Formula	Space group	Case	observed	Method	Remark	Result
LaRu$_2$Sb$_2$ (lanthanum ruthenium antimonide)	Cmme	$\mathrm{Pt_{Ru}}$ (5-fold site), substituted fraction x = 1/12	-	r²SCAN-L	-	electronic DOS in a window of about ±0.4 eV centered on the Fermi energy 0.595 states/eV per atom
As$_2$BaO$_8$Zr	P$\bar{3}$	$\mathrm{Bi_{As}}$, substituted fraction x = 1/6	-	DD-r²SCANH	doubtful	calculated largest E$_g$ near the Fermi energy 5.276 eV
La$_6$BiSe$_5$ (lanthanum bismuth selenide)	C2/m	-	-	DFT (r2SCAN)	-	calculated energy gap 0.00 eV
vacancy-ordered double perovskite Cl$_6$Rb$_2$Zr	-	-	a = 10.2 Å (K2PtCl6 type (J1_1)), density 2.94 g/cm³ (298 K)	hybrid DFT (HSE06)	-	lattice parameter a 10.38 Å; calculated density 2.820 g/cm3; mean nearest-neighbour distance 2.734 Å; shortest interatomic contact 2.466 Å
Ag$_4$GeSe$_2$SiTe$_4$	Cm	-	-	PET-OMAD-S (machine-learned potential)	-	compression modulus 46 GPa
ScPdAu4	-	(010) film, about 9 Å thick (on the ordered crystal's own axes), with Cu for the outermost Au	-	DFT (PBEsol)	-	mean nearest-neighbour distance 2.622 Å; geometric thickness (center to center of the outermost atoms) 6.695 Å; shortest interatomic distance between a substituted site and the remainder of the film 2.564 Å
shandite-type Co$_3$S$_2$Sn$_2$	-	-	ordered moment 0.3 μB (rhombohedral shandite, for Co, earlier transport measurements as cited)	DFT (PBEsol)	-	electronic DOS in a window of about ±0.4 eV centered on the Fermi energy 0.557 states/eV per atom; spin polarization P close to the Fermi level 14.82 %; largest local magnetic moment (spin contribution) 0.318 Bohr magnetons
YSn3	-	(111) film, about 11 Å thick, with Ga for the outermost Sn	-	DFT (r2SCAN)	doubtful	electronic DOS in a window of about ±0.2 eV centered on the Fermi energy 0.475 states/eV per atom
V-Cr-Mn compound VCr$_2$Mn	F$\bar{4}$3m	-	-	DFT (r2SCAN)	doubtful	lattice parameter a 5.944 Å
SrReF$_6$ (strontium rhenium fluoride)	Fm$\bar{3}$m	(001) surface, 13.0 Å thick film	-	HISS	-	calculated energy gap 4.77 eV
ScVO$_4$ (scandium vanadium oxide)	Cmcm	$\mathrm{Nb_{V}}$, substituted fraction x = 1/6	-	PET-MAD-S 1.6+D3(BJ) (machine-learned potential)	-	energy of substitution -0.56 eV
SrNb5O8	P4/m	neutral B interstitial, 28-atom cell	-	HISS	-	electronic DOS in a window of about ±0.4 eV centered on the Fermi energy 0.098 states/eV per atom
CsAuTe (cesium gold telluride)	-	(001)-cut slab, thickness: approx. 14 Å	-	DFT (PBEsol)	-	calculated energy gap 1.13 eV
As$_3$BiS$_6$	P2$_1$/m	2D slab, 2L	-	HSE12	-	valence band maximum below the vacuum level 5.68 eV
As$_7$SbSc$_6$Y$_2$	Imm2	-	-	SevenNet-l3i5 (machine-learned potential)	-	compression modulus 77 GPa
CaZnOS	P63mc	(11-20) surface, 3.7 Å film	-	HSEsol	doubtful: it includes the strain energy of another functional's geometry	surface formation energy 0.70 J m-2
Hf3Mn2Fe	P4/mmm	(110) surface, 8.8 Å film	-	WC	-	electronic DOS in a window of about ±0.2 eV centered on the Fermi energy 1.014 states/eV per atom; spin polarization P close to the Fermi level -57.50 %; largest local magnetic moment (spin contribution) 2.641 Bohr magnetons
Mn-Pt-Zn compound Mn$_2$Pt$_5$Zn	Pbam	(100) surface, 13.6 Å thick film	-	hybrid DFT (HSE06)	-	total magnetic moment per atom 1.23 μB/atom
Y$_3$Cu$_4$Si$_2$ (yttrium copper silicide)	C2/m	neutral $\mathrm{v_{Cu}}$ (next to 1 Cu and 2 Si), 27-atom cell, chemical potentials of the pure elements	-	DFT (r2SCAN)	-	formation energy 1.29 eV
BrI$_2$NbO	C2	neutral $\mathrm{v_{I}}$ (site 1 of 2), 30-atom cell, chemical potentials of the pure elements	-	DFT (PBEsol)	doubtful: it includes the strain energy of another functional's geometry	formation energy 1.54 eV
Nb-Mo-Ni compound Nb$_4$MoNi	P4/mmm	-	-	hybrid DFT (HSE06)	-	calculated energy gap 0.00 eV
monoclinic Ge$_2$In$_2$O$_7$	-	$\mathrm{Pt_{In}}$, substituted fraction x = 1/6	undoped Ge2In2O7 (C2/m): band gap 4.43 eV	hybrid DFT (HSE06)	-	calculated largest E$_g$ near the Fermi energy 2.179 eV; calculated energy gap between occupied and unoccupied states 2.179 eV; net spin magnetisation per cell 1 Bohr magnetons; largest local magnetic moment (spin contribution) 0.582 Bohr magnetons
In3Ga5P7As	Cm	neutral P-on-Ga antisite (site 2 of 5), 32-atom cell	-	DFT (r2SCAN)	-	mean radial displacement of the defect's first coordination shell (positive outward) -0.008 Å; maximum host-atom displacement 0.229 Å
Ga8As3Sb5	Amm2	neutral Ga-on-As antisite (site 2 of 2), 32-atom cell, from the pure elements	-	DFT (PBEsol)	-	formation energy 1.36 eV